{"formula": "VTi₃Si₄", "sg": "Pmmm", "xc": "DFT-PBEsol", "mean atomic volume [Å^3/atom]": 13.8}
{"formula": "VSi₅C₆", "sg": "P-4m2", "case": "under 10 GPa pressure", "xc": "GFN1-xTB (tight binding)", "mean atomic volume [Å^3/atom]": 10.6}
{"formula": "Ir2AgCuAl12", "sg": "P3m1", "case": "at 20 GPa", "xc": "DFT-r2SCAN", "mean atomic volume [Å^3/atom]": 13.8}
{"formula": "Ca₂Ni₆P₅", "sg": "I4/mmm", "case": "[001] axis strained uniaxially by +1.5%", "xc": "MACE-MPA-0 (machine-learned potential)", "mean atomic volume [Å^3/atom]": 13.9}
{"formula": "TiPtSi", "sg": "Pnma", "xc": "MACE-MPA-0 (machine-learned potential)", "mean atomic volume [Å^3/atom]": 15.0}
{"formula": "YSbTe₄", "sg": "P-6m2", "case": "under 1.5 GPa pressure", "xc": "DFT-PBE", "mean atomic volume [Å^3/atom]": 32.7}
{"formula": "Ba₂PSbSe₆", "sg": "Fm-3m", "xc": "DFT (LDA)", "mean atomic volume [Å^3/atom]": 26.4}
{"formula": "cadmium monoxide", "sg": "Fm-3m", "xc": "SevenNet-l3i5 (machine-learned potential)", "mean atomic volume [Å^3/atom]": 13.7, "measured": "volume = 12.95 Å³/atom (diffraction)"}